Y-doped anatase TiO₂ with 2 Y substituting for Ti and 1 oxygen vacancy per 8 formula units, most stable arrangement identified, P1 cell fully relaxed at 0 GPa, ideal anatase axis convention with a ≤ b
functional: DFT (LDA)
remark: not checked against measurements; the anatase cell is probably only metastable; the anatase cell is partly reconstructed
unit-cell edge length a: 3.591 Å
b-axis length: 3.750 Å
c: 10.485 Å
formula-unit volume: 35.14 Å³
max(abs(α − 90°), abs(β − 90°), abs(γ − 90°)): 4.6 °

wurtzite Al₀.₆₇Sc₀.₃₃N doped with 8.33% Ga on the cation sites, fully relaxed Al₂₈Sc₁₆Ga₄N₄₈ supercell, one special quasi-random structure
functional: DFT-r2SCAN
unit-cell edge length a: 3.268 Å
lattice parameter c: 5.039 Å

Li₂La₂Si₃ (lithium lanthanum silicide) in #63, a < c < b
functional: DFT-r2SCAN
lattice parameter along the a axis: 4.526 Å
cell length b: 18.846 Å
c: 6.929 Å
experiment: a = 4.5, b = 18.803, c = 6.896 Å (X-ray diffraction, on the paper's own axes)

Al,Ge-codoped polar orthorhombic (Pca2_1) ZrO₂ with Al on 12.5% and Ge on 6.25% of the cation sites and compensating vacancies on 3.12% of the O sites, fully relaxed Zr₂₆Al₄Ge₂O₆₂ supercell, one special quasi-random structure
functional: DFT (LDA)
remark: not checked against measurements; the polar phase is strongly distorted
unit-cell edge length a: 5.199 Å
b-axis lattice constant: 4.974 Å
lattice parameter c: 5.002 Å

wurtzite AlN doped with 16.7% Gd on the cation sites, (0001) film, biaxial strain ε = +2%, one quasi-random cation arrangement in an Al₄₀Gd₈N₄₈ cell
functional: r2SCAN+rVV10
remark: not checked against measurements
unit-cell edge length a: 3.292 Å
lattice parameter c: 5.027 Å

anatase TiO₂ with 2 Ti replaced by Sn in a supercell of 8 formula units, SG C2/m, 1 SQS cell, unstressed, ideal-anatase axes a ≤ b
functional: DFT-PBEsol
remark: not checked against measurements
unit-cell edge length a: 3.799 Å
b-axis length: 3.825 Å
c: 9.888 Å
formula-unit volume: 35.93 Å³

wurtzite GaN with 25% Ca and 25% Sn on the cation sublattice, fully relaxed Ga₂₄Ca₁₂Sn₁₂N₄₈ supercell, one special quasi-random structure
functional: DFT-PBEsol
remark: not checked against measurements
unit-cell edge length a: 3.416 Å
lattice parameter c: 5.423 Å

zb-AlN:B with B on 4.17% of cation sites, fully relaxed Al₄₆B₂N₄₈ supercell, one special quasi-random structure
functional: DFT-r2SCAN
remark: not checked against measurements
unit-cell edge length a: 4.341 Å

Ca+Ta co-substituted AlN in the zinc blende structure (cation site fractions: Ca 4.17%, Ta 2.08%), fully relaxed Al₄₅Ca₂TaN₄₈ supercell, one special quasi-random structure
functional: DFT-r2SCAN
remark: not checked against measurements
unit-cell edge length a: 4.416 Å

rutile TiO₂, stress-free, space group P42/mnm, the ideal rutile cell's axes a ≤ b
functional: DFT (LDA)
remark: this method missed its lab check
unit-cell edge length a: 4.552 Å
b-axis length: 4.552 Å
c: 2.919 Å
formula-unit volume: 30.24 Å³

wurtzite GaN with Mg on 6.25% of the cation sites and W on 2.08% of the cation sites, stress-free, one quasi-random Ga44Mg3WN48 cell
functional: DFT-r2SCAN
remark: not checked against measurements
unit-cell edge length a: 3.202 Å
lattice parameter c: 5.196 Å

wurtzite GaN with Ca on 12.5% of the cation sites and compensating vacancies on 4.17% of the N sites, stress-free, one quasi-random Ga42Ca6N46 cell
functional: DFT-r2SCAN
remark: not checked against measurements
unit-cell edge length a: 3.259 Å
lattice parameter c: 5.221 Å

wurtzite polymorph of Zn₀.₆₇Mg₀.₃₃O missing 2.08% of its lattice oxygen with the resulting vacancies uncompensated, fully relaxed Zn₃₂Mg₁₆O₄₇ supercell, one special quasi-random structure
functional: DFT-HSE06
remark: not checked against measurements
unit-cell edge length a: 3.248 Å
lattice parameter c: 5.168 Å

La,Si-codoped polar orthorhombic (Pca2_1) ZrO₂ with La on 6.25% and Si on 3.12% of the cation sites and compensating vacancies on 1.56% of the O sites, fully relaxed Zr₂₉La₂SiO₆₃ supercell, one special quasi-random structure
functional: DFT-r2SCAN
remark: not checked against measurements
unit-cell edge length a: 5.302 Å
b-axis lattice constant: 5.117 Å
lattice parameter c: 5.143 Å

scandium- and molybdenum-doped TiO₂ anatase (2 Sc and 1 Mo in place of titanium in 8 formula units), lowest-energy configuration found, zero stress, space group Cm, ideal anatase axes with a ≤ b
functional: r2SCAN+rVV10
remark: not checked against measurements
unit-cell edge length a: 3.814 Å
b-axis length: 3.821 Å
c: 9.813 Å
formula-unit volume: 35.75 Å³
max(abs(α − 90°), abs(β − 90°), abs(γ − 90°)): 0.1 °

Zn+Ti co-substituted GaN in the zinc blende structure (cation site fractions: Zn 8.33%, Ti 8.33%), fully relaxed Ga₄₀Zn₄Ti₄N₄₈ supercell, one special quasi-random structure
functional: DFT-PBEsol
remark: not checked against measurements
unit-cell edge length a: 4.511 Å